{"formula": "beta-tin silicon", "xc": "SCC-DFTB (tight binding)", "volume [Å³ per atom]": 16.6, "experiment": "Si (Fd-3m): volume = 20.02 Å³/atom (298 K, diffraction)"}
{"formula": "SnSiO₃", "sg": "Cm", "xc": "SevenNet-l3i5 (machine-learned potential)", "shear modulus (Hill average) [GPa]": 32.09, "Young's modulus (Hill average) [GPa]": 76.64, "Poisson's ratio (Hill average)": 0.194, "longitudinal speed of sound in a polycrystal [km/s]": 4.238, "transverse speed of sound in a polycrystal [km/s]": 2.611, "elastic Debye temperature [K]": 358.0}
{"formula": "Nb5N6", "sg": "P63/mcm", "xc": "r2SCAN meta-GGA", "lattice constant a [Å]": 5.209, "lattice constant c [Å]": 10.41, "density [g/cm³]": 7.450, "mean distance to the nearest neighbour [Å]": 2.149, "shortest distance from Nb to its first shell of neighbours [Å]": 2.135, "longest distance from Nb to its first shell of neighbours [Å]": 2.192, "experiment": "a = 5.193, c = 10.38 Å (diffraction)"}
{"formula": "WHfS4", "sg": "Cmmm", "xc": "PET-OMAD-S (machine-learned potential)", "formation energy [eV per atom]": -0.91}
{"formula": "BaSrTi2O6", "sg": "Pm", "case": "-1.6% biaxial strain in the (100) plane", "xc": "vdW-DF-cx", "mean electron effective mass [electron masses]": 0.57}
{"formula": "Si₄C₃Ge", "sg": "Cm", "case": "-4.5% uniaxial strain along [100]", "xc": "DFT (PBE)", "volume [Å³ per atom]": 12.6}
{"formula": "Hf₂ZrC₃", "sg": "I4/mmm", "case": "on the lattice of Hf2TaC3", "xc": "DFT (PBE)", "resistivity times mean free path, ρλ (along c) [10⁻¹⁶ Ω m²]": 32.45}
{"formula": "Heusler TiFe₂Sn", "sg": "Fm3̄m", "case": "-0.8% biaxial strain in the (001) plane", "xc": "r2SCAN meta-GGA", "lowest optical phonon at the zone centre (negative if imaginary) [cm⁻¹]": 237.6}
{"formula": "YSc₂AlN₄", "sg": "P2/m", "case": "-4.5% uniaxial strain along [010]", "xc": "DFT (PBEsol)", "lattice constant a [Å]": 5.578, "lattice constant b [Å]": 3.037, "lattice constant c [Å]": 5.625, "density [g/cm³]": 4.873, "mean distance to the nearest neighbour [Å]": 2.157, "shortest distance from Sc to its first shell of neighbours [Å]": 2.146}
{"formula": "LiBiHf₂O₆", "sg": "P4/mmm", "xc": "HSE06@PBE", "calculated band gap [eV]": 3.29}
{"formula": "AgCuF₂", "sg": "P4/mmm", "xc": "r²SCAN+D3(BJ)", "calculated band gap [eV]": 0.00}
{"formula": "ordered In₀.₅Al₀.₅P", "sg": "P3m1", "case": "+3% uniaxial strain along [1-100]", "xc": "GLLB-SC", "mean electron effective mass [electron masses]": 0.42}
{"formula": "WNbS3Te", "sg": "P3m1", "case": "+1.6% biaxial strain in the (0001) plane", "xc": "r2SCAN meta-GGA", "density of states within about 0.2 eV of the Fermi level [states/eV per atom]": 0.841}
{"formula": "Hf2Cd", "sg": "I4/mmm", "xc": "rVV10", "formation energy [eV per atom]": -0.08}
{"formula": "ordered AlSb₀.₂₅As₀.₇₅", "sg": "Pmm2", "xc": "HSE06@PBE", "calculated smallest direct gap [eV]": 1.470}
{"formula": "Sc₃NiSi₃", "sg": "C2/m", "xc": "BLYP", "density of states within about 0.4 eV of the Fermi level [states/eV per atom]": 0.613}